First-principles data

manganese phosphorus trisulfide in C2/m
functional: PBEsol+U
remark: without LO-TO splitting
top zone-centre optical mode: 558 cm^-1
expt.: highest zone-centre phonon 580.6 cm⁻¹ (293 K, Raman)